First-principles data

red bronze KMo3O9 (space group C2/m) by RPBE => volume 22 Å³/atom [measured: volume 13.59 Å³/atom (diffraction)]
alpha-MoO3 (space group Pnma) by PBE0 (remark: it relaxed far from the starting structure) => volume 15 Å³/atom [measured: volume 12.68 Å³/atom (diffraction)]